Calculated properties

[r2SCAN] Tb12Re5C15 in P-62m: enthalpy of formation = -0.52 eV/atom
[r2SCAN] CaCuZn3 in Cmcm: absolute value of eQV_zz/h at the copper nucleus = 7.28 MHz, highest Cu NQR frequency = 3.96 MHz
[r2SCAN shifted to the HSE06 gap] Rb3Sr2PaO6 in C2/m, monoclinic: E_onset (direct absorption, α = 1/μm) = 5.11 eV, computed onset energy in excess of the band gap Eg = 0.10 eV, E_onset (direct absorption, α = 10/μm) = 5.92 eV, linear absorption coefficient (direct transitions, 589 nm) = 0.00 per μm, ideal solar cell efficiency η (thickness L = 0.5 μm, direct absorption) = 0.0 %
[r2SCAN+rVV10] Sc4Bi3 in I-43d, cubic: saturation magnetisation μ_0M_s = 0.20 T, spin polarisation at the Fermi level = 98 %
[r2SCAN] Ta3NbFe2 in P4/mmm, tetragonal: first-neighbor distance r(Ta–Fe) = 2.68 Å, first-neighbor distance r(Ta–Nb) = 2.83 Å
[r2SCAN with spin–orbit coupling] Li2MgTiO4 in I-4m2: valence-band spin splitting = 6 meV, spin splitting of the conduction band = 0.00 meV
[r2SCAN] La2Ni2AsP in P-6m2, hexagonal: volume per atom = 19.9 A^3/atom
[r2SCAN+U] natisite-type Li2VSiO5: maximum local spin magnetic moment μ_spin within a sphere = 0.71 μ_B [experiment: ordered moment = 0.55 μB (powder, for V, 1.5 K, polarised neutron diffraction)]